HSE06+D3 gives orthorhombic KSbS2 (Pna2_1) a calculated smallest direct band-gap energy E_g,dir of 3.00 eV, a ρ of 3.42 g cm⁻³ and an energy above the convex hull of competing phases of 39 meV per atom. As measured, KSbS2 (C2/c) has a band gap of 1.67 eV (polycrystal, 300 K, database entry flagged as not calculated) and a density of 3.19 g/cm³ (direct density measurement).
DFT-HSE06 predicts that monoclinic HgSi2H6 (P2_1/c) has a calculated smallest direct band-gap energy E_g,dir of 3.59 eV.
r2SCAN+rVV10 gives orthorhombic K2PdBr3F (Amm2) a calculated smallest direct band-gap energy E_g,dir of 1.16 eV.
DFT-HSE06 gives η-aluminum trifluoride a calculated smallest direct band-gap energy E_g,dir of 10.77 eV. Measurements on AlF3 (R-3c) find a band gap of 11.0 eV (approximate value).